Calculated properties

Formula & Symmetry & System & Functional & Average volume per atom [Å3/atom] & observed \\
\hline
10H-silicon carbide & P3m1 & under uniaxial strain of -0.5% in the [0001] direction & PBEsol & 10.3 & unstrained SiC (P3m1): volume 10.34 Å³/atom (diffraction) \\
tetragonal LuSeF & P4/nmm & - & rev-vdW-DF2 & 16.8 & - \\
trigonal LaMnSbO₆ & P312 & under biaxial strain of -1% in the (101̄0) plane & HSE06 & 13.0 & - \\
cubic Sc₆Ga₂C & Fm3̄m & - & r2SCAN & 19.5 & - \\
orthorhombic Al₂TaNbSe₈ & Immm & - & SevenNet-l3i5 (machine-learned potential) & 24.0 & - \\
monoclinic Pb₃SnS₄ & C2/m & - & HISS & 25.9 & - \\
tetragonal Sc₃ZnAlIn & I4/mmm & - & r²SCAN+D3(BJ)+SOC & 19.6 & - \\
4H-zinc sulphide & - & - & MACE-MPA-0+D3(BJ) (machine-learned potential) & 19.5 & volume 19.81 Å³/atom (4-layer polytype, diffraction) \\
TiTa2Nb3 & P4/mmm & -1.5% uniaxial strain along [110] & HSE06 & 17.7 & - \\
Y2GeS & I-42d & - & r2SCAN & 31.6 & - \\
SrTaO3 & P4/mbm & - & N12 & 12.8 & - \\
ScZr2ZnCu2Al3 & Amm2 & - & HSEsol & 16.6 & - \\
trigonal HfZr₂C₃ & P3m1 & under biaxial strain of -0.8% in the (0001) plane & r2SCAN & 16.1 & - \\
tetragonal Sn₃Ge₂C & I4̄m2 & - & HSE12s & 23.8 & - \\
RbMg4SbBi2 & P4/mmm & - & LDA & 30.3 & - \\
trigonal CdIr₂Sn₂ & P3̄m1 & under biaxial strain of +3% in the (0001) plane & HSE06 & 20.0 & - \\